Calculations on K6LiAl3Ge2O12 (P1, #1) with r²SCAN yield a calculated energy gap of 3.84 eV.
Calculations on Mg2GeSeBr2Cl2 (P3m1, #156) with HSE yield a calculated energy gap of 2.81 eV.
Calculations on Y8WMo7O24 (P1) with r2SCAN+U yield a calculated energy gap of 2.71 eV.
With HSE, we obtain for RbSr3Cu11FeO16 (Cm, #8) a calculated energy gap of 2.13 eV.
In experiments on MoO3 (Pnma), the band gap is 2.9 eV. Calculations on α-molybdenum(VI) oxide (Pnma, #62) with G0W0 with spin-orbit coupling yield a calculated energy gap of 3.75 eV.
Measurements on CaPd3O4 (cubic NaPt3O4-type, Pm-3n) find a band gap of 0.25 eV (ceramic, transport measurements). Calculations on CaPd3O4 (Cmmm, #65) with r2SCANh yield a calculated energy gap of 1.22 eV.
Calculations on EuZn15Ge16As24P8 (P1, #1) with r²SCAN yield a calculated energy gap of 0.00 eV.
Calculations on CdF2·2H2O (I-4m2, #119) with HSE yield a calculated energy gap of 5.61 eV.
With HSE, we obtain for Ga9As8N (P1, #1) a calculated energy gap of 0.68 eV.
Calculations on KNaBaO2 (P-3m1, #164) with r2SCAN+rVV10 yield a calculated energy gap of 2.85 eV.
When SrGa2Te4 (I4/mcm) is measured, the band gap is 0.93 eV (powder, 295 K, diffuse reflectance). With HSE, we obtain for SrGa2Te4 (P4/nbm, #125) a calculated energy gap of 0.92 eV.
Calculations on BiTi11Ge11TaO48 (Amm2) with HSE yield a calculated energy gap of 1.73 eV.
With r²SCAN, we obtain for Ca15LaHf15AsO48 (P1, #1) a calculated energy gap of 3.46 eV.
With HSE, we obtain for AgAl4O7 (C2/m, #12) a calculated energy gap of 1.32 eV.
Calculations on CaAg2(CO3)2 (R-3, #148) with HSE yield a calculated energy gap of 3.29 eV.
Calculations on CsTbTeI2 (Pnma, #62) with r2SCAN+rVV10 (remark: 4f levels left out) yield a calculated energy gap of 2.33 eV.